Compound  Symmetry  System  Method  Calculated electronic band gap [eV]  measured
delafossite AgScO2  -  -  CAM-B3LYP  6.8  optical gap = 3.8 eV (powder, diffuse reflectance)
Mo2VReTe8  No. 44  under biaxial strain of -1% in the (010) plane  evGW@r2SCAN  1.0  -
Mn2PtAl3  No. 47  90° magnetic spiral  hybrid DFT (HSE06)  0.0  -
MgGa2SnN4  No. 25  uniaxial strain ∥ [010]: -3.6%, transverse dimensions constant  DFT (r2SCAN)  1.1  -
cubic trivanadium silicide  -  [110], [001] shear strain component = +1.5%  TM  0.0  unstrained V3Si (Pm-3n): band gap = 0 eV (a metal, no gap)
AlHfTaO6  No. 102  -  DFT (PBEsol)  2.8  -
Ta2TiNb12  I4/m  -0.75% uniaxial strain along [001]  HSEsol  0.0  -
TiNbZn4  No. 216  under biaxial strain of -3% in the (001) plane  DFT (r2SCAN)  0.0  -
Cr2Al  No. 164  parallel magnetic moments  hybrid DFT (HSE06)  0.0  -
cesium tin fluoride  No. 161  -  LAK  3.9  -
CaFeNiSi2  No. 119  under biaxial strain of -2% in the (001) plane  r2SCAN-L  0.0  -
Nb3Si2  P4/mbm  -  r2SCAN+D3(BJ)  0.0  -
FeBSi  No. 12  -  DFT (PBEsol)  0.0  -
Fe4Pt4Ni  I4/mmm  at 8 GPa  DFT (r2SCAN)  0.0  -
Sn2SeTe  Cm  -  DFT (LDA)  0.3  -
W3SeS  No. 63  -  rev-vdW-DF2  0.0  -
rock-salt aluminum nitride  -  ε_[110] = -3%, uniaxial  HSE12  6.5  unstrained AlN (2H, P63mc): band gap = 6.2 eV (direct)
anti-CdCl2-type diyttrium carbide  -  [0001], [11-20] shear strain component = +5.4%  AM05  0.0  unstrained Y2C (R-3m): band gap = 0 eV (metallic, no gap)
Ge2ZrSnO6  No. 6  -  hybrid DFT (HSE06)  3.6  -
SrBa3Ti4O12  No. 38  cell parameters taken from SrPb3Ti4O12  hybrid DFT (HSE06)  3.4  -
ZrCdAl2  P4/mmm  -  DFT (PBEsol)  0.0  -
SrCuSF  P4/nmm  -  HSEsol  3.0  band gap = 3.1 eV
BaCaAl4O8  No. 6  -2.25% biaxial strain parallel to (100), zero out-of-plane strain  hybrid DFT (HSE06)  6.2  -
O1-NiO2  P-3m1  -  PBEsol0  3.5  -